{"formula": "A15 Nb3Ge", "sg": "Pm-3n", "experiment": "volume 17.25 Å³/atom (diffraction)", "xc": "MS-PBEl", "volume per atom [Å³ per atom]": 17}
{"formula": "TiNbMo2", "sg": "F-43m", "case": "neutral Nb antisite on the Ti site (Nb_{Ti}), 32-atom cell", "xc": "PBEsol", "density of states within about 0.4 eV of the Fermi energy [states/eV per atom]": 1.029}